DFT results

[r2SCAN meta-GGA] Ca3ReO6 (calcium rhenium oxide) in #14 (remark: the magnetic order is undecided): largest atomic moment = 0.41 μB, magnetisation = 0.00 T, lead of parallel spins over the best other order = -1 meV per magnetic atom
[r2SCAN meta-GGA] Cs2LiBiF6 in Fm-3m: bulk modulus = 38 GPa
[r2SCAN+rVV10] KGe3As3 in #62: formation energy = -0.25 eV/atom
[HSE06 hybrid DFT] Ag2Se (silver selenide) in #57: calculated least direct gap = 1.73 eV [experiment: Ag2Se (orthorhombic, P212121): band gap 0.15 eV]
[r2SCAN+U] NiVF4 (nickel vanadium fluoride) in #119: density = 3.97 g/cm³, energy above competing phases = 134 meV/atom
[r2SCAN meta-GGA] intermetallic Ta5Ni4Os3 in #123: bulk modulus = 276 GPa
[r2SCAN meta-GGA] RbSn2Cl5 (rubidium tin chloride) in #140: density = 3.51 g/cm³, energy above competing phases = -11 meV/atom, cohesive energy = 3.18 eV/atom
[r2SCAN+U] MgMn(BO3)2 in #148: volume = 8.7 Å³/atom
[r2SCAN meta-GGA] Cs5Sr2F9 (cesium strontium fluoride) in #12: magnetic moment = 0.00 μB/atom
[DFT-LDA] ordered MoTe1.5Se0.5 in #160, compare: mixture: calculated band gap in LDA = 0.69 eV
[r2SCAN meta-GGA] LiAuF4 (lithium gold fluoride) in #15: calculated least direct gap = 2.69 eV
[r2SCAN+U+rVV10] LaVO3 (lanthanum vanadium oxide) in #15: formation energy = -3.28 eV/atom
[r2SCAN meta-GGA] Ag3SbS3 in #146: volume = 27.7 Å³/atom [experiment: Ag3SbS3 (R3c): volume 21.94 Å³/atom (diffraction)]
[r2SCAN+rVV10] Ag2SnSe3 (silver tin selenide) in #9: density = 6.12 g/cm³, energy above competing phases = 18 meV/atom, cohesive energy = 3.25 eV/atom [experiment: Ag2SnSe3 (cubic): density 7.02 g/cm³ (synthesized at 6.5 GPa and 1000 C)]
[r2SCAN meta-GGA] intermetallic NiPtAl3 in #11: magnetic moment = 0.00 μB/atom
[r2SCAN meta-GGA] intermetallic LaZrZn7 in #166: density = 7.32 g/cm³, energy above competing phases = 7 meV/atom, cohesive energy = 2.56 eV/atom, states at Fermi level = 0.40 per eV per atom